BN in F-43m, +1% biaxial strain in the (110) plane / PBE+D3 / volume 6.0 Å³ per atom [lab value: unstrained BN (F-43m): volume 5.91 Å³/atom (diffraction)]
rocksalt TaC in Fm-3m / PET-OMAD-S (machine-learned potential) / volume 10.9 Å³ per atom [lab value: volume 11.04 Å³/atom (diffraction)]
B2 MgAg in Pm-3m, pressurized to 2.5 GPa / r2SCAN meta-GGA / volume 17.4 Å³ per atom [lab value: MgAg (Pm-3m) at ambient pressure: volume 18.00 Å³/atom (diffraction)]
BaCd3O4 in Pm-3m / DFT (PBEsol) / volume 15.1 Å³ per atom
tetragonal Li4SO in P4/mmm / PET-MAD-S 1.6 (machine-learned potential) / volume 11.4 Å³ per atom
AlCu in P4/nmm / DFT (PBEsol) / volume 13.3 Å³ per atom [lab value: AlCu (C2/m): volume 14.03 Å³/atom (diffraction)]
CsVBr3 in P63/mmc / DFT-LDA / volume 27.9 Å³ per atom [lab value: volume 31.36 Å³/atom (diffraction)]
hexagonal YAuSn in P6_3mc / SevenNet-0 (machine-learned potential) / volume 24.1 Å³ per atom [lab value: volume 22.87 Å³/atom (diffraction)]
tetragonal Li2CN2 in I4/mmm, pressurized to 3 GPa / rSCAN / volume 11.1 Å³ per atom [lab value: Li2CN2 (I4/mmm) at ambient pressure: volume 11.78 Å³/atom (diffraction)]
B2 CoAl in Pm-3m, pressurized to 3 GPa / PET-OMAD-S (machine-learned potential) / volume 11.1 Å³ per atom
hcp Re / DFT (PBEsol) / volume 14.6 Å³ per atom [lab value: volume 14.71 Å³/atom (diffraction)]
orthorhombic W2AgPt in Pmm2 / DFT (PBEsol) / volume 15.4 Å³ per atom
wurtzite AlP in P63mc / GFN1-xTB (tight binding) / volume 21.5 Å³ per atom
GeSi3 in P3m1 / DFT (PBEsol) / volume 20.6 Å³ per atom
trigonal HfSiC2 in P3m1, (0001) plane strained biaxially by +0.8% / SevenNet-l3i5+D3(BJ) (machine-learned potential) / volume 13.4 Å³ per atom
tetragonal W2Al3 in I4/mmm / DFT-LDA / volume 15.0 Å³ per atom